First-principles data

We ran DFT-PBEsol on TaPdPtNi (P4/mmm) (2/2 superlattice) and found that its V/N is 14.1 Å³ per atom.

We ran DFT-PBEsol on Hf4Mo (C2/m) and found that its V/N is 20.1 Å³ per atom.

We ran DFT-r2SCAN on HfScNb2 (Cmm2) and found that its V/N is 20.5 Å³ per atom.

When ordered Ba0.5Ca0.5Mg0.75Cd0.25 (Cmm2) (2/2 superlattice) is calculated with r2SCAN+SOC, the V/N is 35.1 Å³ per atom.

When hcp Al (P63/mmc) is calculated with DFT-HSE06, the V/N is 16.4 Å³ per atom. Experimentally, Al (Fm-3m) has a volume of 16.41 Å³/atom (diffraction).

When Ir4GaSn2Pb (P-6m2) (2/2 superlattice) is calculated with PET-OMat-S (machine-learned potential), the V/N is 19.6 Å³ per atom.

When CsRbCd2SbBi (Pma2) (2/2 superlattice) is calculated with DFT-PBEsol, the V/N is 35.3 Å³ per atom.

When Ta2Nb2C3 (R-3m) (2/2 superlattice) is calculated with PET-OMat-S (machine-learned potential), the V/N is 12.5 Å³ per atom.

When Rh6IrPt (P4/nmm) (2/2 superlattice) is calculated with DFT-r2SCAN, the V/N is 14.0 Å³ per atom.

When ordered AgIn0.5Ga0.5O2 (P2/c) (2/2 superlattice) is calculated with DFT-HSE06, the V/N is 13.4 Å³ per atom.

When InCu (P63/mmc) is calculated with DFT-HSE06, the V/N is 19.2 Å³ per atom.

When Nb2Co3Si (P63/mmc) is calculated with DFT-r2SCAN, the V/N is 12.6 Å³ per atom.

We ran PET-OMat-S (machine-learned potential) on ordered TiSe0.5S0.5 (P-6m2) (1/1 superlattice) and found that its V/N is 16.1 Å³ per atom.

When AuSF (C2/m) is calculated with rVV10, the V/N is 19.1 Å³ per atom.

When PtSiGe (P4/mmm) (2 + 2 superlattice) is calculated with OFR2, the V/N is 17.0 Å³ per atom.

We ran SevenNet-l3i5 (machine-learned potential) on ScTiAu2 (Pmm2) (3 + 3 superlattice) and found that its V/N is 18.7 Å³ per atom.